Formula, Space group, System, Theory, Remark, Calculated VBM–CBM gap [eV], experiment
RuAsN, Pmn21, -, DFT-r2SCAN, -, 0.0, -
cesium hydroselenate, No. 14, -, PBE0@PBE, -, 6.7, -
Bi1 Li2 Nb1 O6, No. 148, -, HSE06@PBE, -, 2.9, -
niobium monophosphide, No. 109, "(110) surface, 5.9 Å thick layer", vdW-DF-C09, -, 0.0, "bulk NbP (non-centrosymmetric tetragonal, I41md): band gap = 0 eV (metallic, no gap)"
gamma-indium(II) selenide, -, "two-dimensional crystal, number of layers: 3", DFT (LDA), -, 0.6, "InSe (rhombohedral gamma, R3m): band gap = 1.34 eV (few layers, 12 nm, photoluminescence)"
B2 YCu, -, -, WC, -, 0.0, "band gap = 0 eV (B2 (CsCl type), a metal, no gap)"
zinc-blende CdSe, F-43m, "(110) surface, 4.4 Å film", HSE06@PBE, -, 2.7, "bulk CdSe (sphalerite, F-43m): band gap = 1.7 eV (300 K, direct)"
Cd2 Mg1 Te5 Zn2, No. 160, "(11-20) surface, 4.5 Å thick layer", DFT-HSE06, -, 3.1, -
elemental antimony, -, "film, in (0001) orientation,, around 15 angstroms thick, outermost antimony swapped out for bismuth", DFT-HSE06, "doubtful: the step to a band edge, which was taken from another method's bands, may not hold here", 0.0, -
Ba1 O12 Pb1 Sn4 Sr2, No. 123, -, DFT-PBEsol, -, 1.2, -
Cu1 La1 O3, No. 167, -, DFT (LDA), -, 0.0, -
B1 Be1 Li1 O3, No. 2, "(010) surface, 7.9 Å thick layer", HSE06@PBE, -, 6.2, -
rock-salt strontium monoxide, -, "(001) surface, 13.0 Å thick layer", DFT-HSE06, -, 3.4, bulk SrO (Fm-3m): band gap = 5.77 eV
Al2 Ga1 P3, No. 44, -, GLLB-SC, -, 2.7, -
GeSc2SeTe3, Imm2, -, DFT-r2SCAN, -, 0.5, -
Ag1 As1 K2, No. 63, -, HSE06+D3(BJ), -, 1.7, -
C2 Si1 Zr1, No. 186, -, HSE06@PBE, -, 1.3, -
C2 Hf1 Zr1, No. 123, "(110) surface, 7.0 Å thick layer", r²SCAN+SOC, -, 0.0, -
Al1 Ga1 La1 O6 Sc1, No. 146, -, AM05, -, 4.6, -
Ag2 Sc1, -, "film, in (100) orientation,, around 7 angstroms thick, outermost silver swapped out for mercury", PBE+SOC, -, 0.0, -
brucite-type H2FeO2, -, "two-dimensional crystal, number of layers: 3", r²SCAN+rVV10, -, 0.2, -
Be1 S2 Zn1, No. 160, "(11-20) surface, 9.0 Å thick layer", DFT-PBE, -, 2.7, -
Ni2B, I4/mcm, "(100) surface, 4.9 Å film", DFT-PBEsol, -, 0.0, "bulk Ni2B (I4/mcm): band gap = 0 eV (metallic, no gap)"
Mg1 Se2 Sr1, No. 123, "(110) surface, 8.9 Å thick layer", DFT-PBEsol, -, 0.9, -
hafnium(IV) silicate, No. 65, -, HSE06@PBE, -, 3.7, HfSiO4 (amorphous): band gap = 6.0 eV
Al2 As3 Ga1, No. 119, "(100) surface, 4.0 Å thick layer", r²SCAN+D3(BJ), -, 2.1, -
Li1 Na3 O2, No. 224, -, PBE0@PBE, -, 4.7, -
Cd1 Sb1 Se3, No. 12, -, PBE0@PBE, -, 1.8, -
Ge1 N8 Sn5, No. 6, -, DFT-r2SCAN, -, 0.7, -
Ga2Al2AsSb3, Cm, -, vdW-DF-cx, -, 0.3, -
Fe2 Mn1 Ni3, No. 10, "(001) surface, 18.2 Å thick layer", DFT-PBEsol, -, 0.0, -
elemental tin, No. 225, "(111) surface, 8.2 Å thick layer", DFT (LDA), -, 0.0, "bulk Sn (α, Fd-3m): band gap = 0.0 eV (0 K)"